{"formula": "ordered InSe0.75S0.25", "case": "Sb-on-Se substitution (Sb_Se) (site 3 of 3) in a sheet, site fraction 1/12", "xc": "HISS", "calculated largest gap near EF [eV]": 1.305, "calculated energy of the lowest unoccupied state relative to the highest occupied state [eV]": 1.034, "total magnetization of the cell [μ_B]": 1, "maximum spin magnetic moment on a single atom [μ_B]": 0.335}
{"formula": "In2Ga6Se7S", "sg": "P3m1", "case": "neutral Se vacancy (site 3 of 7), 48-atom cell", "xc": "HISS", "calculated largest gap near EF [eV]": 1.152, "calculated energy of the lowest unoccupied state relative to the highest occupied state [eV]": 1.152}
{"formula": "chalcopyrite MgSiAs2", "sg": "I-42d", "xc": "Hartree-Fock", "calculated largest gap near EF [eV]": 7.064, "calculated energy of the lowest unoccupied state relative to the highest occupied state [eV]": 7.064, "measured": "band gap = 1.83 eV"}
{"formula": "CdHgZnS3", "sg": "Pmm2", "case": "Au-on-Zn substitution (Au_Zn) (site 2 of 2), site fraction 1/4", "xc": "AM05", "calculated largest gap near EF [eV]": 0.555, "calculated energy of the lowest unoccupied state relative to the highest occupied state [eV]": 0.000}
{"formula": "MgV2HfO6", "sg": "R3", "case": "Sb-on-Hf substitution (Sb_Hf), site fraction 1/4", "xc": "DFT-HSE06", "remark": "doubtful", "calculated largest gap near EF [eV]": 1.165}
{"formula": "PbGe2Br6", "sg": "R-3m", "xc": "r²SCAN+rVV10", "calculated largest gap near EF [eV]": 2.324, "calculated energy of the lowest unoccupied state relative to the highest occupied state [eV]": 2.324}
{"formula": "Ag2HgGeSe2Te2", "sg": "C2", "case": "Na-on-Ag substitution (Na_Ag), site fraction 1/8", "xc": "HISS", "calculated largest gap near EF [eV]": 0.886, "calculated energy of the lowest unoccupied state relative to the highest occupied state [eV]": 0.886}
{"formula": "Cu2InAlSSe3", "sg": "P1", "case": "neutral Xe in an interstitial position (Xe_i), simulation box of 40 atoms", "xc": "B3PW91", "calculated largest gap near EF [eV]": 1.616, "calculated energy of the lowest unoccupied state relative to the highest occupied state [eV]": 1.616}